DFT results

Q: What does MACE-MPA-0+D3(BJ) (machine-learned potential) give for rhombohedral Ba₃SiN₃ [R3̄]?
A: The atomic volume is 21.7 Å³/atom.

As measured, Ge (Fd-3m) has a volume of 22.63 Å³/atom (298 K, diffraction).
Q: What does Tersoff (force field) give for hexagonal-diamond Ge?
A: The atomic volume is 22.6 Å³/atom.